Calculated properties

| Crystal | Symmetry | Case | lab value | Functional | Remark | Result |
|---|---|---|---|---|---|---|
| SnHgSTe | Pmm2 | cell parameters taken from PbHgSTe | - | DFT-LDA | - | density of states within about 0.2 eV of the Fermi level 0.159 states/eV per atom; mean Fermi velocity 5.617 10⁵ m/s |
| ordered SnS0.6Se1.4 | Cm | shear strain of +4.5% between the [010] and [100] directions | - | LAK | - | calculated band gap 1.1 eV |
| ZrGeSi2O8 | C2 | -4.5% biaxial strain in the (100) plane, other dimensions held | - | GLLB-SC | - | hole mass (harmonic mean over directions) 3.906 m_e |
| full-Heusler Co2FeSi | - | - | ordered moment = 2.6 μB (L2_1 full Heusler, for Fe, 300 K, XMCD at L2) | r2SCAN meta-GGA | - | mean Fermi velocity 8.949 10⁵ m/s; largest spin moment on one atom 3.102 μB |
| ordered PbS0.25Se0.75 | P4/mmm | - | - | vdW-DF | - | formation energy -0.7 eV/atom |
| Co2Ni2SiGe3 | Pm | - | - | PET-OMat-S (machine-learned potential) | - | bulk modulus 148 GPa |
| ordered Sn0.5Si0.5O2 | P63 | biaxially strained by -3% in the (0001) plane | - | rigid-ion Morse (force field) | - | volume 22 Å³/atom |
| Ti2GeO6 | C222 | - | - | LAK | - | hole mass (harmonic mean over directions) 2.286 m_e |
| Ba3Ru2O7 | I4/mmm | +2% uniaxial strain along [001] | - | DFT-LDA | doubtful | net magnetic moment 0.1 μB/atom |
| YGaAl2N4 | P3m1 | - | - | DFT (PBEsol) | doubtful: the cell is unstable against strain in DFT | elastic constant C11 272.1 GPa; elastic constant C12 96.69 GPa; elastic constant C13 103.3 GPa; elastic constant C33 292.2 GPa; elastic constant C44 -23.66 GPa |
| Ga3NO3 | P63/m | - | - | DFT (PBEsol) | doubtful: the gap is so narrow that the bands may be crossed or inverted | calculated smallest direct gap 0.052 eV |
| GaAlNP | P-6m2 | - | - | SevenNet-0 (machine-learned potential) | without LO-TO splitting | highest zone-center phonon frequency 512 cm-1 |